DFT-PBE predicts that ZrO2(100) in Pca21, no. 29 (7.9 Å film) (remark: doubtful: it includes the strain energy of another functional's geometry) has a surface energy σ of 1.09 J m⁻². Experimentally, ZrO2 (amorphous) has a mean surface energy of 0.7 J/m² (surface enthalpy, derived from calorimetric data).

PW91 predicts that a two-dimensional structure of C in R-3m, no. 166 (3 layers) (remark: doubtful) has a work function φ of 4.32 eV. When C (graphene monolayer, P63/mmc) is measured, the work function is 4.4 eV (monolayer, UPS).

DFT (LDA) predicts that P substituting for Se (site 7 of 7) in Ti4SSe7 in Pm (1 in 28) (remark: doubtful: it includes the strain energy of another functional's geometry) has a ΔE_sub of 1.03 eV.

revPBE gives the (111) surface of FeIr3 in Pm-3m (4.3 Å film) (remark: doubtful: it includes the strain energy of another functional's geometry) a surface energy σ of 2.14 J m⁻².

DFT-PBE predicts that an indium-on-aluminum substitution in Sc4AlN5 in R-3m, no. 166 (1 in 4) has a calculated widest gap in the density of states around EF of 0.292 eV and a calculated ε(lowest unoccupied) − ε(highest occupied) of 0.292 eV.

DFT-PBE predicts that the (11-20) surface of SnZnSeTe in R3m (8.1 Å film) has a surface energy σ of 0.14 J m⁻².

DFT-HSE06 predicts that a sheet of Pt4Tl2Bi3I3 in Cm (1 layer) has a calculated min. direct gap of 1.817 eV.

DFT-PBE predicts that a neutral phosphorus-on-chromium antisite defect in WCr2P3 in P-6m2, no. 187 (24-atom cell, from the pure elements) has a defect formation enthalpy ΔHf of 3.37 eV.

WC predicts that a neutral oxygen vacancy (next to 2 Al) in InAlO3 in R32, no. 155 (40-atom cell, from the pure elements) (remark: doubtful: it includes the strain energy of another functional's geometry) has a defect formation enthalpy ΔHf of 5.37 eV.

PET-OMat-S (machine-learned potential) gives a neutral germanium-on-carbon antisite defect in Sn3CGe2 in P3m1, no. 156 (24-atom cell, from the pure elements) a defect formation enthalpy ΔHf of -2.70 eV.

r²SCAN+rVV10 predicts that TiSnS4 in C2/m, no. 12 has a N(E) within ~0.4 eV of EF of 0.138 states/eV per atom.

r²SCAN+rVV10 predicts that a neutral H interstitial in AlB2-type TaB2 in P6/mmm (24-atom cell) has a N(E) within ~0.4 eV of EF of 0.297 states/eV per atom.